{"formula": "baddeleyite-type HfO₂", "case": "+2% [001] uniaxial strain", "measured": "unstrained HfO2 (P21/c): volume 11.53 Å³/atom (diffraction)", "xc": "GGA-PBEsol", "volume [Å³/atom]": 11}
{"formula": "sodium aluminum gallium sulfide Na₂AlGaS₄", "sg": "I-4", "xc": "r²SCAN", "volume [Å³/atom]": 23}
{"formula": "Hf2ZnGa5", "sg": "Cmmm", "xc": "PET-MAD-S 1.6 (machine-learned potential)", "volume [Å³/atom]": 17}
{"formula": "yttrium scandium gallium nitride YSc₂Ga₂N₅", "sg": "I4/mmm", "xc": "r²SCAN", "volume [Å³/atom]": 12}
{"formula": "Y4AuZn2Al", "sg": "R-3m", "xc": "PET-OMat-S (machine-learned potential)", "volume [Å³/atom]": 23}
{"formula": "MgNbCuNi intermetallic", "sg": "F-43m", "xc": "GGA-PBEsol", "volume [Å³/atom]": 14}
{"formula": "Br4 Cl2 In1 Rb1 Sn1", "sg": "C2", "case": "(001) biaxial strain, ε = -1.6%", "xc": "r²SCAN", "volume [Å³/atom]": 37}
{"formula": "Ca2 F2 Se1", "sg": "P-3m1", "xc": "SevenNet-0 (machine-learned potential)", "volume [Å³/atom]": 19}
{"formula": "RbNaS", "sg": "P4/nmm", "measured": "volume 27.78 Å³/atom (diffraction)", "xc": "r²SCAN", "volume [Å³/atom]": 28}
{"formula": "indium tantalum oxide InTaO₄", "sg": "Cmmm", "case": "+2% [100] uniaxial strain", "measured": "unstrained InTaO4 (P2/c): volume 11.98 Å³/atom (diffraction)", "xc": "GGA-PBEsol", "volume [Å³/atom]": 13}
{"formula": "K3H2F", "sg": "I4/mmm", "xc": "r²SCAN", "volume [Å³/atom]": 21}
{"formula": "Be₄IrGa intermetallic", "sg": "F-43m", "xc": "PET-OMAD-S (machine-learned potential)", "volume [Å³/atom]": 10}
{"formula": "GeSi3C3Sn", "sg": "Amm2", "xc": "HSE", "volume [Å³/atom]": 14}
{"formula": "TiWCu intermetallic", "sg": "P4/nmm", "xc": "PET-OMat-S (machine-learned potential)", "volume [Å³/atom]": 15}
{"formula": "magnesium vanadium oxide MgVO₃", "sg": "Cmcm", "measured": "MgVO3 (Cmmm): volume 13.88 Å³/atom (diffraction)", "xc": "DFT-LDA", "volume [Å³/atom]": 14}
{"formula": "cubic ZnTe", "case": "+2.4% [110] uniaxial strain", "measured": "unstrained ZnTe (F-43m): volume 28.08 Å³/atom (diffraction)", "xc": "Stillinger-Weber (force field)", "volume [Å³/atom]": 29}
{"formula": "Cs2 Li2 Se1 Te1", "sg": "P4mm", "xc": "PET-OMAD-S (machine-learned potential)", "volume [Å³/atom]": 31}
{"formula": "lanthanum platinum palladium phosphide La₂PtPdP₂", "sg": "P-6m2", "xc": "DFT-LDA", "volume [Å³/atom]": 20}
{"formula": "Ge2 Si1", "sg": "P-3m1", "case": "(0001) biaxial strain, ε = +1.5%", "xc": "MS2", "volume [Å³/atom]": 22}
{"formula": "Ge1 Mg2 Se6 Si1", "sg": "R3", "xc": "rMS-RPBEl", "remark": "doubtful: the cell isn't fully relaxed", "volume [Å³/atom]": 22}
{"formula": "MoSn2", "sg": "I4/mcm", "xc": "r2SCAN+SOC", "volume [Å³/atom]": 21}
{"formula": "Nb3Mn2Ag", "sg": "P4/mmm", "xc": "GGA-PBEsol", "volume [Å³/atom]": 15}
{"formula": "RuNiCu intermetallic", "sg": "P4mm", "xc": "HISS", "remark": "doubtful", "volume [Å³/atom]": 13}
{"formula": "silver calcium gallium selenide AgCa₂GaSe₄", "sg": "I-42m", "xc": "HSE", "volume [Å³/atom]": 30}